r²SCAN+rVV10 gives HfK₂GeO₅ in Cmcm a volume per atom of 14.3 Å3/atom. r²SCAN gives CuMg₂ in Fddd a volume per atom of 17.7 Å3/atom. In the lab, it shows a volume of 18.22 Å³/atom (diffraction). r²SCAN gives Ti₃Mg₂O₈ in P6₃mc a volume per atom of 10.9 Å3/atom. r²SCAN gives OsGe in P213 a volume per atom of 14.8 Å3/atom. vdW-DF-cx gives PdBiTe in P3m1 a volume per atom of 25.2 Å3/atom. r²SCAN+rVV10 predicts that In₄Ni₃Cs in R3̄m has a volume per atom of 23.1 Å3/atom. r²SCAN+U gives K₂VO₈P₂ in P4bm a volume per atom of 14.3 Å3/atom. As measured, it has a volume of 14.28 Å³/atom (diffraction). PBEsol gives Al₂NbTi in I4/mmm a volume per atom of 16.0 Å3/atom. r²SCAN gives CoPt2Cu in P4/mmm a volume per atom of 13.4 Å3/atom. r²SCAN+U gives Tl₂Ba₅Mn₅S₁₂O₄₈ in P2 a volume per atom of 14.4 Å3/atom. r²SCAN gives magnesium hafnate (MgHfO₃) in R3̄ a volume per atom of 11.4 Å3/atom. r²SCAN gives Cd₄CuZr₅ in P4/n a volume per atom of 21.0 Å3/atom. r²SCAN+U gives V₂BeO₆ in C2/c a volume per atom of 15.1 Å3/atom. r²SCAN+rVV10 predicts that Hg₂₄Mg₇GdPTe₃₁ in R3m has a volume per atom of 34.3 Å3/atom. HSE06 predicts that Cd₂GeSiP₄ in I4̄ has a volume per atom of 21.9 Å3/atom. r²SCAN+rVV10 predicts that MoNaAs in R3̄ has a volume per atom of 21.1 Å3/atom. r²SCAN predicts that Mg₃SbN in Pm3̄m has a volume per atom of 16.3 Å3/atom. r²SCAN predicts that TaSc₂N₃ in Pnma has a volume per atom of 10.9 Å3/atom. r²SCAN predicts that ZnSrSi in P6₃/mmc has a volume per atom of 23.8 Å3/atom. r²SCAN gives ZrMgKF₇ in Cmcm a volume per atom of 13.7 Å3/atom. r²SCAN+rVV10 gives AlIn₂As₃ in Cmc2₁ a volume per atom of 26.1 Å3/atom. r²SCAN+rVV10 gives PaKAs₂ in R3̄m a volume per atom of 29.4 Å3/atom. r²SCAN+rVV10 gives As2Te3 in P-31c a volume per atom of 29.4 Å3/atom. Experimentally, As2Te3 (C2/m) has a volume of 28.25 Å³/atom (diffraction). r²SCAN+rVV10 gives In₂TlKSe₄ in P4/mcc a volume per atom of 27.9 Å3/atom.